First-principles data

HfTe₅, two-dimensional crystal, +1.5% biaxial strain in its plane | GGA-PBE (remark: doubtful: the k-points may have missed a band edge, or a crossing of bands) | computed E_g^dir: 0.354 eV
zinc blende GaP | HSE06+D3(BJ) | computed E_g^dir: 2.566 eV [experiment: smallest direct gap = 2.78 eV (298 K, at zone centre)]
monoclinic MgCd₂Se₃ (space group #4), -0.5% uniaxial strain along [010] | HSE03 | computed E_g^dir: 2.014 eV
cubic GeHf₅N₈ (space group #216) | LDA | computed E_g^dir: 0.767 eV
w-BN (space group #186), +3% uniaxial strain along [11-20], other dimensions held | HSE06@PBE | computed E_g^dir: 9.554 eV [experiment: BN (hexagonal (layered), P63/mmc): smallest direct gap = 6.42 eV (film, 300 K, photocurrent excitation spectroscopy)]
trigonal GaAl₂PAs₂ (space group #156), +2% biaxial strain in the (0001) plane | GW (G0W0 from PBE) | computed E_g^dir: 1.880 eV
rhombohedral Hf₃Zr₂O₁₀ (space group #166), +3% biaxial strain in the (10-10) plane | LDA | computed E_g^dir: 3.462 eV
Al3AsSb2 (space group P-4m2) | HSE06@PBE | computed E_g^dir: 1.376 eV
tetragonal BaAl₂HfO₆ (space group #123), at 20 GPa | revTPSS | computed E_g^dir: 2.615 eV
trigonal Zr₃S₅Se (space group #156) | GGA-PBE | computed E_g^dir: 0.996 eV
6H-SiC (space group P63mc), started as P63mc (form 2) | GGA-PBE | computed E_g^dir: 3.124 eV [experiment: SiC (3C, F-43m): smallest direct gap = 5.8 eV (X5v-X1c critical point transition, assigned with band calculation, reflectivity)]
monoclinic TiPtS₄ (space group #10), on the lattice of HfPtS4 | PBE0 | computed E_g^dir: 1.974 eV
Cs3Bi (space group Fm-3m) | GW (G0W0 from PBE) | computed E_g^dir: 1.588 eV
Ge4ScBi3Te10 (space group Pm) | r2SCANh (remark: doubtful: the step to a band edge, which was taken from another method's bands, may not hold here) | computed E_g^dir: 1.093 eV
rhombohedral KLiTaNbO₆ (space group #146) | GGA-PBEsol | computed E_g^dir: 2.513 eV
hexagonal AlB₇P₈ (space group #187) | PBE+D3(BJ) | computed E_g^dir: 0.682 eV
HfZrSi2O8 (space group I-4m2), +1.2% uniaxial strain along [100] | HSE06@PBE | computed E_g^dir: 7.156 eV
wurtzite AlSb (space group #186) | HSE06@PBE | computed E_g^dir: 1.583 eV [experiment: AlSb (F-43m): smallest direct gap = 2.22 eV]
PbHgSeTe (space group R3m) | HSE | computed E_g^dir: 1.018 eV
cubic SiO₂ (space group #227), at 1.5 GPa | HSE | computed E_g^dir: 7.085 eV [experiment: SiO2 (P42/mnm) at ambient pressure: optical gap = 8.75 eV (single crystal, 290 K, optical absorption threshold)]
trigonal AlYO₃ (space group #156), at 2 GPa | GW (G0W0 from PBE) | computed E_g^dir: 4.739 eV
CaC2-type BaO₂ | optB88-vdW | computed E_g^dir: 2.513 eV
alpha-quartz GeO2 (space group P3221), -0.75% biaxial strain in the (11-20) plane | PBE0@PBE | computed E_g^dir: 5.911 eV [experiment: unstrained GeO2 (hexagonal, quartz type, P3121): band gap = 6.6 eV]
trigonal In₂GaP₃ (space group #156) | r²SCAN | computed E_g^dir: 0.945 eV